crystal	space group	theory	result	lab value
LaRh	Cmcm	r2SCANh	lattice constant a 3.977 Å; length of lattice vector b 11.499 Å; c 4.125 Å	-
CdSiO3	P21/c	revPBE+D3	lattice constant a 6.998 Å; length of lattice vector b 7.332 Å; c 15.153 Å; β angle 94.68 °	a = 6.946, b = 7.256, c = 15.07 Å (on the paper's own axes)